Computed values

DFT (PBEsol) run on rock-salt ZrN (Fm-3m) finished: volume = 11.8 Å³ per atom [experiment: volume = 11.99 Å³/atom (diffraction)]
MACE-MPA-0 (machine-learned potential) run on Zn4PbTe5 (I4/mmm) finished: lowest optical phonon at the zone centre (negative if imaginary) = -80.22 cm⁻¹
DFT (r2SCAN) run on Rh5Cu2 (Immm), +1.2% uniaxial strain along [001] finished: lattice constant a = 2.683 Å, lattice constant b = 3.699 Å, lattice constant c = 18.68 Å, density = 11.49 g/cm³, mean distance to the nearest neighbour = 2.643 Å, shortest distance from Rh to its first shell of neighbours = 2.640 Å
DFT (PBEsol) run on Ag7PrO12 (Im-3), +1.5% uniaxial strain along [110] (remark: 4f levels left out) finished: theoretical band gap = 0.00 eV
DFT (r2SCAN) run on Rh3Cr (Pm-3m), -1% biaxial strain in the (001) plane finished: theoretical band gap = 0.00 eV
DFT (r2SCAN) run on Mo2VTiO6 (R3), -2% uniaxial strain along [0001] finished: volume = 10.5 Å³ per atom
rVV10 run on CTe2 (Pbcn), +1.2% biaxial strain in the (001) plane (remark: doubtful) finished: mean electron effective mass = 0.64 electron masses
BEEF-vdW run on C16H28N2S2Zn (C2) finished: formation energy = -0.14 eV per atom
hybrid DFT (HSE06) run on Cu4W (R-3m), on the lattice of WPd4 finished: theoretical band gap = 0.00 eV
r2SCAN-L run on Al3Ni4MgCa2 (P-4m2) finished: density of states within about 0.2 eV of the Fermi level = 0.579 states/eV per atom
hybrid DFT (HSE06) run on Pb2Y (Cmcm) (remark: doubtful: it includes the strain energy of another functional's geometry) finished: formation energy = -0.51 eV per atom [experiment: Pb2Y (phase not stated): formation enthalpy = -111.7 kJ/mol (direct isoperibol calorimetry)]
DFT (PBEsol) run on Pt5Mn3 (P2/m), -1% biaxial strain in the (001) plane finished: longest distance from Mn to its first shell of neighbours = 2.799 Å, strain normal to the (001) plane = 0.816 %
M06-HF run on SnZr2SSe5 (Cm) finished: theoretical band gap = 4.98 eV
r2SCAN-L run on WAs2 (Cmc2_1), -1% uniaxial strain along [001] finished: theoretical band gap = 0.00 eV
optB88-vdW run on TiTe3 (P21/m) finished: density of states within about 0.2 eV of the Fermi level = 0.383 states/eV per atom
hybrid DFT (HSE06) run on Ga2CdSc2 (P4/mbm) (remark: doubtful: it relaxed to a cell whose proportions differ from the given one's by over 8%) finished: bulk modulus = 81 GPa
hybrid DFT (HSE06) run on TiMg6O8 (Fm-3m), -1% uniaxial strain along [001] finished: volume = 9.9 Å³ per atom
DFT (PBEsol) run on BiLaMg2O6 (R3) (remark: without LO-TO splitting) finished: highest zone-center phonon frequency = 574 cm⁻¹
DFT (r2SCAN) run on CaB4O7 (Cmcm), +2.4% biaxial strain in the (001) plane finished: volume = 8.6 Å³ per atom
HSE06+D3(BJ) run on TiNb3S4Se4 (P3m1) finished: formation energy = -1.18 eV per atom
MACE-MPA-0 (machine-learned potential) run on Pb2CaSrS4 (Imma) finished: shear modulus (Hill average) = 30.73 GPa, Young's modulus (Hill average) = 76.75 GPa, Poisson's ratio (Hill average) = 0.249, longitudinal speed of sound in a polycrystal = 4.184 km/s, transverse speed of sound in a polycrystal = 2.420 km/s, elastic Debye temperature = 268.2 K
hybrid DFT (HSE06) run on RuNiCo4 (C2/m) finished: theoretical band gap = 0.00 eV
PBE0@PBE run on AlBa2SbO6 (Fm-3m) finished: theoretical smallest direct gap = 4.009 eV
vdW-DF-cx run on Hf3BN2 (Immm) finished: volume = 12.3 Å³ per atom